{"compound": "cubic perovskite PbCrO3", "space_group": "#221", "system": "using the PbTiO3 cell parameters", "method": "GGA-PBEsol", "calculated band-gap energy [eV]": 0.00}
{"compound": "rhombohedral chromium(III) chloride", "system": "under uniaxial strain of -0.75% in the [11-20] direction", "method": "rVV10", "V/N [Å³ per atom]": 22.2, "measured": "unstrained CrCl3 (P3212): volume = 22.60 Å³/atom (diffraction)"}
{"compound": "KCaLuH6", "space_group": "#187", "method": "SevenNet-0 (machine-learned potential)", "frequency of the lowest Γ-point optical mode (negative values denote imaginary frequencies) [cm⁻¹]": -679.9}
{"compound": "NaCuClI", "space_group": "#160", "system": "at p = 2 GPa", "method": "GGA-PBE", "V/N [Å³ per atom]": 25.5}
{"compound": "Pd2Ge", "space_group": "P63/mmc", "system": "on the lattice of Ni2Ge", "method": "GGA-PBE", "mean nearest-neighbour distance [angstrom]": 2.401, "mean distance between the Pd site and its first-shell neighbors [angstrom]": 2.597}
{"compound": "In2GaSe2S", "system": "2D sheet, +1.5% uniaxial strain along the shortest lattice vector, other dimensions fixed", "method": "GGA-PBEsol", "strain energy Es [meV atom⁻¹]": 1.253, "uniaxial stress (tension positive) [N/m]": 0.890}
{"compound": "GaIn3N4", "space_group": "#215", "method": "LDA", "V/N [Å³ per atom]": 14.2}
{"compound": "HfTaNb2N4", "space_group": "#187", "system": "P-6m2 site ordering, fraction of unlike pairs = 40%", "method": "GGA-PBE", "lattice constant a [angstrom]": 3.013, "unit cell dimension c [angstrom]": 11.16, "ρ [g/cm^3]": 11.38, "mean nearest-neighbour distance [angstrom]": 2.214}
{"compound": "TiWSi4", "space_group": "#38", "method": "PET-OMat-S (machine-learned potential)", "V/N [Å³ per atom]": 14.2}
{"compound": "YBiTa2O4S4", "system": "2D sheet", "method": "HSE", "remark": "doubtful", "EA [eV]": 2.81}
{"compound": "ScInO3", "space_group": "R32", "method": "GGA-PBEsol", "remark": "doubtful", "direction-averaged hole mass mh (harmonic mean) [mₑ]": 1.394}
{"compound": "hexagonal close-packed aluminum", "method": "PET-OMAD-S (machine-learned potential)", "V/N [Å³ per atom]": 16.3, "measured": "Al (Fm-3m): volume = 16.41 Å³/atom (diffraction)"}
{"compound": "LiBiHf2O6", "space_group": "#123", "method": "SevenNet-0+D3(BJ) (machine-learned potential)", "V/N [Å³ per atom]": 13.5}
{"compound": "Nb5CN4", "space_group": "R-3m", "system": "at 6 GPa", "method": "r²SCAN", "relative volume change [%]": -1.837}
{"compound": "Pb2AlNbO6", "space_group": "#123", "system": "(110) biaxial strain, ε∥ = +3.6%, ε⊥ = 0", "method": "GGA-PBEsol", "calculated direct gap Eg,dir [eV]": 1.116}
{"compound": "Sr2HfTiO6", "space_group": "#123", "system": "+1% biaxial strain parallel to (001)", "method": "GGA-PBEsol", "strain perpendicular to the (001) plane [%]": -0.476}
{"compound": "LiBi", "space_group": "#123", "method": "CHGNet 0.3.0 (machine-learned potential)", "V/N [Å³ per atom]": 24.7}
{"compound": "cubic Sr2Si", "space_group": "Fm-3m", "method": "r2SCAN+D3(BJ)", "Hill-averaged shear modulus GH [GPa]": 20.12, "aggregate Young's modulus Y (VRH) [GPa]": 50.07, "elastic stiffness c11 [GPa]": 72.03, "elastic stiffness c12 [GPa]": 12.98, "elastic stiffness c44 [GPa]": 15.49}
{"compound": "HfNbIr2O8", "space_group": "#12", "system": "under uniaxial strain of -1% in the [001] direction", "method": "SevenNet-0 (machine-learned potential)", "strain energy Es [meV atom⁻¹]": 0.246, "uniaxial stress (tension positive) [GPa]": -0.669}
{"compound": "NaLaSn2O6", "space_group": "#123", "method": "r2SCAN0", "calculated band-gap energy [eV]": 4.45}
{"compound": "LaBiFe2O6", "space_group": "#146", "system": "-1% biaxial strain parallel to (0001)", "method": "SevenNet-0 (machine-learned potential)", "strain energy Es [meV atom⁻¹]": 1.978, "average in-plane normal stress (+ tensile, − compressive) [GPa]": -2.499}
{"compound": "ZrTe", "space_group": "Fm-3m", "method": "GGA-PBE", "remark": "doubtful: it includes the strain energy of another functional's geometry", "formation energy per atom [eV atom⁻¹]": -0.46}
{"compound": "SrCaZr2O6", "space_group": "#123", "method": "GGA-PBE", "formation energy per atom [eV atom⁻¹]": -3.21}
{"compound": "alpha-sodium hydroxide", "space_group": "#63", "system": "(001) biaxial strain, ε∥ = +4.5%, ε⊥ = 0", "method": "SCAN", "direction-averaged hole mass mh (harmonic mean) [mₑ]": 1.523}